Simulation summary

Task: estimate the PBE+U result for Mn₃Na₂O₁₆Te₃ (C2).
Answer: formation enthalpy -1.51 eV/atom

Task: estimate the DFT-PBE result for hcp Ni (P63/mmc).
Answer: atomic volume 10.9 Å³/atom
Experimentally, Ni (Fm-3m) has a volume of 10.94 Å³/atom (293 K, diffraction).

Task: estimate the DFT-PBE result for C₄HfTa₃ (Pm3̄m) (at 7.5 GPa).
Answer: density of states within about 0.2 eV of the Fermi energy 0.280 states/eV per atom

Q: What does DFT-r2SCAN give for rutile (O₂Ti) (remark: without LO-TO splitting)?
A: The highest optical phonon frequency at Γ is 812 cm⁻¹.
In experiments on it, the highest zone-centre phonon is 826 cm⁻¹ (rutile, Raman).

Task: estimate the PET-MAD-S 1.6+D3(BJ) (machine-learned potential) result for HfS₂Se₂Sn (P3m1) (-3% biaxial strain in the (0001) plane).
Answer: atomic volume 23.4 Å³/atom

Task: estimate the DFT (LDA) result for O₆PbSr₂Zr (P4/mmm) (remark: doubtful).
Answer: m_h* (harmonic average over directions) 0.814 m_e

Q: What does DFT-PBE give for wurtzite AsIn (P6₃mc) (-2% uniaxial strain along [1-100])?
A: The average transverse strain is 0.550 %.

Task: estimate the DFT-PBEsol result for As₂In₃Sb (P3m1).
Answer: bulk elastic modulus 50 GPa

Task: estimate the DFT-PBE result for GaAl4Sb5 (R3m).
Answer: computed minimum vertical band gap 0.535 eV
Measurements on Al0.8Ga0.2Sb (alloy, F-43m) find a band gap of 1.49 eV (300 K, cast ingot, p-type 8.6e17 to 2.8e18 cm-3, optical).

Task: estimate the PET-OMat-S (machine-learned potential) result for Ge₅Pb₃ (P3m1) (remark: doubtful: it relaxed to a cell whose proportions differ from the given one's by over 8%; without LO-TO splitting).
Answer: highest optical phonon frequency at Γ 260 cm⁻¹

Q: What does DFT-PBE give for ordered GeS₀.₅Se₁.₅ (C2) (+1% biaxial strain in the (100) plane)?
A: The maximum distance from Ge to its first-shell neighbors is 2.403 Å and the out-of-plane strain ε_⊥ for the (100) orientation is -1.009 %.

Task: estimate the PBE0 result for Bi₂FeLaO₆ (R3) (at 10 GPa).
Answer: computed bandgap energy 3.93 eV

Q: What does DFT-PBEsol give for CoRhRu₂ (Pmm2)?
A: The magnetic moment per atom is 0.00 μ_B/atom.

Q: What does PBEsol0 give for GeN₂Zn (R3m)?
A: The computed bandgap energy is 1.11 eV.
In the lab, GeN2Zn (Pna21) shows a band gap of 3.4 eV (vapor-liquid-solid grown, photoluminescence).

Q: What does rSCAN give for rock-salt ZrC (Fm-3m)?
A: The atomic volume is 13.0 Å³/atom.
In experiments on it, the volume is 12.98 Å³/atom (298 K, diffraction).

Q: What does DFT-PBE give for La2PN (P4/mmm) (on the lattice of Y2PN)?
A: The stiffness matrix element C13 is 80.13 GPa, the stiffness matrix element C33 is 363.9 GPa, the stiffness matrix element C44 is 30.51 GPa, the Poisson's ratio (Voigt–Reuss–Hill average) is 0.347, the polycrystalline longitudinal elastic wave velocity v_l is 5.957 km s⁻¹ and the transverse wave speed c_T in a polycrystalline solid is 2.885 km s⁻¹.

Q: What does PBE+D3(BJ) give for Li2CaSiO4 (P-3m1)?
A: The formation enthalpy is -2.18 eV/atom.

Task: estimate the DFT (LDA) result for C₂GePb₃ (P3m1) (remark: doubtful: the k-mesh, or the interpolation on it, may be too coarse).
Answer: density of states within about 0.2 eV of the Fermi energy 0.223 states/eV per atom

Q: What does DFT (LDA) give for Al₂BiO₆Sc (R3)?
A: The computed bandgap energy is 2.89 eV.

Task: estimate the DFT-PBE result for AlLi₂NiO₄ (C2/m) (+1.5% biaxial strain in the (001) plane, other dimensions held).
Answer: density of states within about 0.2 eV of the Fermi energy 0.214 states/eV per atom, degree of spin polarisation around E_F 99.99 % and maximum local spin moment 0.772 μB

Q: What does DFT-PBEsol give for Na2Li2OS (R-3m)?
A: The computed minimum vertical band gap is 1.847 eV.

Task: estimate the vdW-DF-cx result for C15 NaPt₂.
Answer: formation enthalpy -0.25 eV/atom

Q: What does PBE+U give for double perovskite BaMn₂O₆Pr?
A: The atomic volume is 12.3 Å³/atom.

Q: What does DFT-PBEsol give for MgO (+4.5% biaxial strain in the (111) plane)?
A: The ε_s is 13.0.
Measurements on unstrained MgO (Fm-3m) find a static permittivity of 9.83.